First-principles data

[HSE06@PBE] silver nitrite in No. 44, +2.4% uniaxial strain along [100]: computed band gap = 2.86 eV
[DFT-r2SCAN] V5K2Rb2O12 in No. 164: net magnetic moment μ = 0.24 Bohr magnetons per atom
[PET-MAD-S 1.6 (machine-learned potential)] HgSnN2 in R3m: E_form = 0.65 eV per atom
[DFT-PBE] MgOsYLa in No. 216: K_0 = 74 GPa
[GW (G0W0@PBE)] β-GaSe in P63/mmc: computed band gap = 1.66 eV; vs expt.: band gap = 2.0 eV
[rigid-ion Morse (force field)] TiZrBa2O6 in No. 38, +3% biaxial strain in the (001) plane (remark: doubtful): atomic volume = 14.4 Å3/atom
[PET-MAD-S 1.6 (machine-learned potential)] Ta5TiC6 in C2/m: atomic volume = 10.9 Å3/atom
[DFT-PBEsol] LaHfNO2 in Pmma: E_form = -2.77 eV per atom
[PET-OMat-S (machine-learned potential)] In3Ga2As5 in R3m, +0.8% biaxial strain in the (11-20) plane: atomic volume = 27.7 Å3/atom
[DFT-PBEsol] europium(II) hydride in No. 225: atomic volume = 13.7 Å3/atom; vs expt.: EuH2 (Pnma): volume = 14.20 Å³/atom (diffraction)
[DFT-r2SCAN] WHfN in No. 8: average Hf-site bond length (3 nearest neighbors) = 2.187 Å
[PET-OMat-S (machine-learned potential)] Cs2Ba3Sr3 in R3m, -1% uniaxial strain along [0001]: elastic strain energy = 0.364 meV atom⁻¹, uniaxial stress (tension positive) = -0.174 GPa
[DFT-PBEsol] Cd4Mn2S3Se3 in P3m1, on the lattice of Cd4Zn2S3Se3: net magnetic moment μ = 0.83 Bohr magnetons per atom
[GW (G0W0@PBE)] w-boron nitride in No. 186, +3% biaxial strain in the (0001) plane, other dimensions held: computed band gap = 6.93 eV; vs expt.: unstrained BN (phase not stated): band gap = 6.4 eV (300 K, indirect)
[DFT-PBEsol] W2GaCuO8 in No. 3, -3.6% uniaxial strain along [001]: elastic strain energy = 9.708 meV atom⁻¹, uniaxial stress (tension positive) = -8.030 GPa
[DFT-r2SCAN] Ti2HfBa3O9 in No. 25: maximum first-shell bond length around oxygen = 2.108 Å
[DFT-PBEsol] TiZrCN in No. 123: K_0 = 263 GPa
[PET-OMat-S (machine-learned potential)] Co2CaCO in No. 69, at 2 GPa (remark: doubtful: it relaxed to a cell whose proportions differ from the given one's by over 8%): atomic volume = 13.7 Å3/atom
[DFT-PBEsol] HZO in No. 59, +1% biaxial strain in the (001) plane: lowest ω_opt(Γ) (< 0 if imaginary) = 25.10 cm^-1, mean clamped-ion dielectric constant = 5.376, mean long-wavelength refractive index = 2.319
[PBE+rVV10L] Co8Nb3Ti in No. 115 (remark: doubtful: it includes the strain energy of another functional's geometry): E_form = -0.20 eV per atom
[DFT-PBEsol] MnCrSTe in No. 156: electronic DOS in a window of about ±0.2 eV centered on the Fermi energy = 0.546 states/eV per atom, avg. Fermi velocity v_F = 2.651 10⁵ m/s, DOS spin polarization near E_F = -63.03 %, maximum local spin moment = 3.489 Bohr magnetons
[DFT-PBE] Ni6Co3FeMn2 in No. 25, +1.6% biaxial strain in the (001) plane, other dimensions held: electronic DOS in a window of about ±0.4 eV centered on the Fermi energy = 1.083 states/eV per atom, DOS spin polarization near E_F = -26.02 %, maximum local spin moment = 3.183 Bohr magnetons, elastic strain energy = 6.268 meV atom⁻¹, half-trace of the in-plane stress tensor (compression negative) = 5.572 GPa
[DFT-PBEsol] rock-salt germanium carbide in No. 225: crystal density = 6.858 g/cm³, nearest-neighbor distance averaged over all atoms = 2.172 Å, a-axis lattice constant = 4.344 Å, average Ge-site bond length (6 nearest neighbors) = 2.172 Å
[DFT-PBEsol] Cd3SeTe2 in No. 8, +0.5% uniaxial strain along [001]: maximum first-shell bond length around selenium = 2.676 Å, mean strain normal to the load axis = -0.203 %